| formula | space group | functional | remark | ΔE_f [eV/atom] | measured |
|---|---|---|---|---|---|
| karrooite (MgO₅Ti₂) | - | AM05 | doubtful: it includes the strain energy of another functional's geometry | -2.99 | formation enthalpy -2509 kJ/mol (298 K, NIST-JANAF thermochemical tables) |
| Al₃As₃Ga₂P₂ | Cm, no. 8 | PBE+D3 | doubtful: it includes the strain energy of another functional's geometry | -0.46 | - |
| C₃N₃Nb₈ | C222, no. 21 | PET-OMAD-S (machine-learned potential) | - | -0.91 | - |
| hafnium zirconium titanium nitride (Hf₄ZrTiN₆) | C2/m, no. 12 | PET-OMat-S (machine-learned potential) | - | -1.80 | - |